Hf2SiP3 (P-4m2) by DFT-r2SCAN -> volume 16.4 Å³ per atom
orthorhombic KLiO (#64), +2.25% shear strain between [100] and [010] by N12 -> mean electronic relative permittivity 2.964, long-wavelength refractive index (mean over directions) 1.722
tetragonal CaZn2Ag2 (#139) by PET-OMat-S (machine-learned potential) -> lowest optical phonon at the zone centre (negative if imaginary) 62.35 cm⁻¹
tetragonal Ga4NAs2Sb (#82) by DFT (LDA) -> elastic constant C44 58.93 GPa, Poisson's ratio (Hill average) 0.268, Vickers hardness (empirical estimate) 6.969 GPa, longitudinal speed of sound in a polycrystal 4.991 km/s, transverse speed of sound in a polycrystal 2.811 km/s, elastic Debye temperature 342.7 K
Rb3K3Te2SSe3 (R3) by DFT (LDA) -> volume 34.9 Å³ per atom
tetragonal CuAlTe2 (copper aluminum ditelluride) (#122), -2.4% biaxial strain in the (001) plane, other dimensions held by DFT-r2SCAN (remark: without LO-TO splitting) -> highest zone-center phonon 341 cm⁻¹
ScTlSnBr6 (P312), -1.5% uniaxial strain along [1-100] by DFT-PBEsol -> energy relative to the unstrained cell 0.257 meV/atom, uniaxial stress, positive in tension -0.155 GPa
monoclinic TiTaWMo (#6) by PET-OMat-S (machine-learned potential) -> bulk modulus 201 GPa
Cu2Ge (Fm-3m) by DFT-HSE06 -> lowest optical phonon at the zone centre (negative if imaginary) 136.5 cm⁻¹
K2AuBr3Cl (Amm2) by MACE-MPA-0 (machine-learned potential) -> bulk modulus 11 GPa
monoclinic Na2YScSeS3 (#6) by DFT-HSE06 -> calculated band gap 2.76 eV
Li2TaBiO6 (R3), +1% biaxial strain in the (0001) plane by M06-HF -> calculated smallest direct gap 9.563 eV
tetragonal Ag2PbSiTe4 (#121) by DFT-HSE06 -> calculated band gap 0.83 eV
rhombohedral Y2In2GaN5 (#166), -2.25% biaxial strain in the (10-10) plane by DFT-HSE06 -> strain normal to the (10-10) plane 2.140 %
tetragonal ScZrV2P2 (#107) by DFT-PBEsol -> lowest optical phonon at the zone centre (negative if imaginary) 174.8 cm⁻¹
cubic Ba2ZnSn (#225) by HSE12+SOC (remark: doubtful: the gap is so narrow that the bands may be inverted) -> hole mass (harmonic mean over directions) 0.117 m_e
tetragonal TiIrAl5 (#123) by SCAN -> formation energy -0.65 eV per atom
tetragonal Sr3BeN2O (#123) by MACE-MPA-0 (machine-learned potential) -> shear modulus (Hill average) 38.88 GPa, Young's modulus (Hill average) 99.95 GPa, elastic constant C11 146.8 GPa, elastic constant C12 40.82 GPa, elastic constant C13 43.64 GPa, elastic constant C33 148.6 GPa
scheelite-type sodium bismuth tungstate (#82) by DFT-PBEsol (remark: without LO-TO splitting) -> highest zone-center phonon 898 cm⁻¹; vs experiment: NaBiW2O8 (alloy, I41/a): highest zone-centre phonon = 910 cm⁻¹ (Raman)
cubic RhPtAl2 (#225) by r2SCAN+SOC -> volume 13.8 Å³ per atom
rhombohedral Y2RuCo3 (#166) by WC -> density of states within about 0.2 eV of the Fermi level 1.233 states/eV per atom, spin polarisation near the Fermi level -37.47 %, largest spin moment on one atom 0.977 μB
B1 aluminum nitride, -0.5% biaxial strain in the (001) plane by DFT-r2SCAN -> energy relative to the unstrained cell 0.743 meV/atom, mean in-plane stress, positive in tension -2.682 GPa
cubic Rb3NbSe4 (#217) by TPSSh -> volume 37.6 Å³ per atom
tetragonal ZnSc2SnN4 (#82) by HISS (remark: doubtful) -> hole mass (harmonic mean over directions) 2.308 m_e